PBE predicts that wurtzite InAs (biaxial ε∥ = -1%, (0001) plane) (remark: without LO-TO splitting) has a maximum zone-center phonon frequency (no LO-TO splitting) of 205 cm⁻¹. In experiments on InAs (P63mc), the highest zone-centre phonon is 217.2 cm⁻¹ (nanostructure, 78 K, Raman scattering). PBE+U gives Ni2BiPO6 (Cmcm) a largest local spin magnetic moment μ_spin of 1.800 μ_B. PBE predicts that LaOs2Si2 (I4/mmm, tetragonal) has a cell length a of 4.239 Å, a c-axis lattice parameter of 10.04 Å, a ρ_calc of 10.59 g/cm³ and a ⟨dNN⟩ of 2.586 Å. As measured, it has a = 4.199 Å. r2SCAN predicts that MgSnZn2O4 (C2/m, monoclinic) has a cell length a of 10.14 Å, a lattice parameter b of 3.039 Å, a c-axis lattice parameter of 6.165 Å, a ρ_calc of 5.953 g/cm³, a ⟨dNN⟩ of 2.118 Å and a conventional unit cell angle β of 97.08 deg.